Simulation summary

Q: What does LDA give for cubic RbCsO (#216)?
A: The mean atomic volume is 25.6 A^3/atom.

Task: estimate the PBEsol result for tetragonal LuZrTi2P2 (#107) (biaxially strained by +1.5% in the (001) plane).
Answer: mean atomic volume 16.9 A^3/atom

Q: What does CHGNet 0.3.0 (machine-learned potential) give for Ca3SnSe4 (P4/mmm) (at 2 GPa)?
A: The mean atomic volume is 25.6 A^3/atom.

Task: estimate the SCAN+rVV10 result for hexagonal CaZnOS (#186) (under uniaxial strain of +0.75% in the [11-20] direction).
Answer: mean atomic volume 17.1 A^3/atom

Q: What does r2SCAN give for trigonal ScPd2ZnGa2 (#164)?
A: The mean atomic volume is 16.0 A^3/atom.

In experiments on MoNi3 (Pmmn), the volume is 11.90 Å³/atom (diffraction).
Q: What does SevenNet-0 (machine-learned potential) give for hexagonal MoNi3 (#194)?
A: The mean atomic volume is 11.9 A^3/atom.

Task: estimate the PBEsol result for monoclinic Sr4PbTe4Se (#8).
Answer: mean atomic volume 34.4 A^3/atom

Q: What does HSE06 give for In2AlP2Sb (P3m1)?
A: The mean atomic volume is 26.7 A^3/atom.